DFT results

| Crystal | Symmetry | Theory | Remark | Volume [Å³ per atom] | observed |
|---|---|---|---|---|---|
| tetragonal Ti2CrSi2 | P4/mbm | GGA-PBEsol | - | 13.8 | - |
| B1 AlP | - | GFN1-xTB (tight binding) | - | 17.3 | - |
| hexagonal ZrCuAl | P-6m2 | PET-MAD-S 1.6 (machine-learned potential) | - | 16.9 | - |
| NaCl-type KI | - | AM05 | - | 45.6 | volume = 43.78 Å³/atom (diffraction) |
| monoclinic Zr2Nb9 | C2/m | GGA-PBEsol | - | 18.2 | - |
| orthorhombic Mg2MnSe3 | Imm2 | PET-OMat-S+D3(BJ) (machine-learned potential) | not the ground state | 25.3 | - |
| monoclinic Pd8BiP3 | Cm | r2SCAN meta-GGA | - | 16.1 | - |
| tetragonal In2GaTe3 | I4/mmm | PET-OMAD-S (machine-learned potential) | - | 27.6 | - |